CsCl-type CoSi
functional: DFT-r2SCAN
lattice constant a: 2.763 angstrom
volumetric mass density: 6.851 g/cm3
mean nearest-neighbour (NN) spacing: 2.393 angstrom
shortest Co nearest-neighbour distance: 2.393 angstrom
d_max from Co to its first coordination shell: 2.393 angstrom
measured: CoSi (cubic, P213): density 6.65 g/cm³

tetragonal Cu2CaSrSi2 (P4mm)
functional: DFT-HSE06
softest optical mode frequency at q = 0 (negative if unstable): 80.02 cm-1

beta-cristobalite SiO2 (I-42d), +4.5% [110]/[001] shear strain
functional: N12
remark: without LO-TO splitting
ω_max(Γ): 1181 cm-1
measured: unstrained SiO2 (P42/mnm): highest zone-centre phonon 966.2 cm⁻¹ (Raman)

Ga3PSb2 (P3m1)
functional: HISS+SOC
cell volume per atom: 25.4 Å^3/atom

orthorhombic AuLaSrSTe2 (Cmcm), (001)-plane biaxial strain: +1.6%
functional: DFT-PBEsol
cell volume per atom: 28.5 Å^3/atom

alpha-FeBiO3, -1.5% uniaxial deformation along [0001], cell otherwise fixed
functional: PBEsol+U
calculated bandgap energy: 2.46 eV

trigonal Al4GaInP6 (P3m1), (0001)-plane biaxial strain: -1%
functional: DFT-PBEsol
remark: without LO-TO splitting
ω_max(Γ): 474 cm-1

La3LuN2Se2F2 (Cm)
functional: PET-MAD-S 1.6 (machine-learned potential)
transverse wave speed c_T in a polycrystalline solid: 2.269 km s⁻¹
Debye temperature (elastic): 271.8 K

ScBrI2 (C2/m), at 1.5 GPa
functional: rVV10
softest optical mode frequency at q = 0 (negative if unstable): 43.34 cm-1

tetragonal MoGe (P4/nmm)
functional: DFT-r2SCAN
DOS within ~0.2 eV of E_F: 0.281 states/eV per atom
mean Fermi velocity ⟨v_F⟩: 4.471 10⁵ m/s
direction-averaged Drude plasma frequency: 3.377 eV
bare in-plane plasma frequency ω_p,ab: 3.567 eV
ρ_0λ averaged over transport directions: 24.11 10⁻¹⁶ Ω m²
ab-plane ρ × λ: 21.64 10⁻¹⁶ Ω m²

MgZrNi4 (F-43m)
functional: DFT-PBEsol
DOS within ~0.2 eV of E_F: 0.599 states/eV per atom
Voigt–Reuss–Hill shear modulus: 79.84 GPa
Hill-averaged Young's modulus: 207.0 GPa
elastic tensor component C11: 249.2 GPa
elastic tensor component C12: 129.4 GPa
elastic tensor component C44: 96.76 GPa

trigonal AlGaN2 (P3m1)
functional: DFT (LDA)
cell volume per atom: 10.7 Å^3/atom